{"compound": "cubic Mn2VAl", "space_group": "Fm-3m", "method": "DFT (r2SCAN)", "E_form [eV atom⁻¹]": -0.36}
{"compound": "rhombohedral LaCoO3 (lanthanum cobaltate)", "space_group": "R-3c", "method": "DFT (r2SCAN)", "E_form [eV atom⁻¹]": -2.54, "experimental value": "formation enthalpy -1232 kJ/mol (powder, 298.15 K, acid solution calorimetry)"}
{"compound": "orthorhombic YSCl", "space_group": "Pmmn", "method": "r²SCAN+rVV10", "E_form [eV atom⁻¹]": -2.55}
{"compound": "tetragonal CuBe2GaTe4", "space_group": "I-42m", "method": "r²SCANh", "E_form [eV atom⁻¹]": -0.43}
{"compound": "orthorhombic Ni3V2O8 (nickel orthovanadate)", "space_group": "Cmce", "method": "r²SCAN+U", "E_form [eV atom⁻¹]": -1.90}
{"compound": "CuHg3Se4", "space_group": "I-42m", "method": "DFT (PBEsol)", "E_form [eV atom⁻¹]": -0.16}
{"compound": "Al2SiO5", "space_group": "I41/amd", "method": "DFT (r2SCAN)", "E_form [eV atom⁻¹]": -3.20, "experimental value": "Al2SiO5 (sillimanite, Pnma): formation enthalpy -619.8 kcal/mol (298 K)"}
{"compound": "monoclinic Ni5Os2", "space_group": "C2/c", "method": "DFT (r2SCAN)", "E_form [eV atom⁻¹]": 0.11}
{"compound": "monoclinic Fe2Ni5", "space_group": "C2/c", "method": "DFT (r2SCAN)", "E_form [eV atom⁻¹]": -0.05}
{"compound": "orthorhombic HfTi2P", "space_group": "Cmcm", "method": "DFT (r2SCAN)", "E_form [eV atom⁻¹]": -0.94}
{"compound": "orthorhombic ordered HgTe0.25S0.75", "space_group": "Pmn2_1", "method": "r²SCAN+rVV10", "E_form [eV atom⁻¹]": -0.18}
{"compound": "cubic Ag3ZrTe4", "space_group": "P-43m", "method": "DFT (r2SCAN)", "E_form [eV atom⁻¹]": -0.41}
{"compound": "rhombohedral MgZrO3 (magnesium zirconium trioxide)", "space_group": "R3c", "method": "DFT (r2SCAN)", "E_form [eV atom⁻¹]": -3.39}
{"compound": "SiS2-type beryllium dichloride", "method": "HSE06+D3", "E_form [eV atom⁻¹]": -1.59, "experimental value": "formation enthalpy -1.693 eV/atom (α', direct combustion of elements)"}
{"compound": "tetragonal PtS (platinous sulfide)", "space_group": "P4_2/m", "method": "DFT (r2SCAN)", "E_form [eV atom⁻¹]": -0.51, "experimental value": "PtS (cooperite, P42/mmc): formation enthalpy -81.6 kJ/mol, or -0.423 eV/atom"}
{"compound": "orthorhombic SrGa2O4 (strontium gallate)", "space_group": "Pnma", "method": "DFT (r2SCAN)", "E_form [eV atom⁻¹]": -2.36}
{"compound": "tetragonal Y2SiS", "space_group": "I4_1/amd", "method": "DFT (r2SCAN)", "E_form [eV atom⁻¹]": -1.62}
{"compound": "cristobalite-type boron orthophosphate", "space_group": "I-4", "method": "hybrid DFT (HSE06)", "E_form [eV atom⁻¹]": -2.42}
{"compound": "hexagonal WB4 (tungsten tetraboride)", "space_group": "P6_3/mmc", "method": "DFT (r2SCAN)", "E_form [eV atom⁻¹]": -0.24}
{"compound": "cubic TiPtZn2", "space_group": "Fm-3m", "method": "DFT (PBEsol)", "E_form [eV atom⁻¹]": -0.49}
{"compound": "tetragonal La4GeP2", "space_group": "I-42d", "method": "r²SCAN+rVV10", "E_form [eV atom⁻¹]": -1.35}
{"compound": "orthorhombic AgPS", "space_group": "Pnma", "method": "DFT (r2SCAN)", "E_form [eV atom⁻¹]": -0.16}
{"compound": "hexagonal PbSc3N2", "space_group": "P6_3/mmc", "method": "DFT (r2SCAN)", "E_form [eV atom⁻¹]": -1.63}
{"compound": "monoclinic Sr3Ga2As4", "space_group": "C2/c", "method": "r²SCAN+rVV10", "E_form [eV atom⁻¹]": -1.06}
{"compound": "rhombohedral Bi3ScO6", "space_group": "R-3", "method": "r²SCAN+rVV10", "E_form [eV atom⁻¹]": -1.93}
{"compound": "hexagonal Sr3CrS5", "space_group": "P6_3/mcm", "method": "DFT (r2SCAN)", "E_form [eV atom⁻¹]": -1.83}
{"compound": "monoclinic Ca3Ag4Al7", "space_group": "C2/m", "method": "DFT (r2SCAN)", "E_form [eV atom⁻¹]": -0.29}
{"compound": "rhombohedral Sc2CuAl3", "space_group": "R-3m", "method": "DFT (PBEsol)", "E_form [eV atom⁻¹]": -0.49}
{"compound": "tetragonal TbCoSi3", "space_group": "I4mm", "method": "DFT (r2SCAN)", "E_form [eV atom⁻¹]": -0.64}
{"compound": "4H-SnS2", "space_group": "P63mc", "method": "optB86b-vdW", "E_form [eV atom⁻¹]": -0.45, "experimental value": "SnS2 (P-3m1): formation enthalpy -153 kJ/mol"}
{"compound": "InGa2AlO6", "space_group": "C2/c", "method": "DFT (r2SCAN)", "E_form [eV atom⁻¹]": -2.30}
{"compound": "monoclinic Ag4HgGe2S7", "space_group": "Cc", "method": "DFT (r2SCAN)", "E_form [eV atom⁻¹]": -0.30}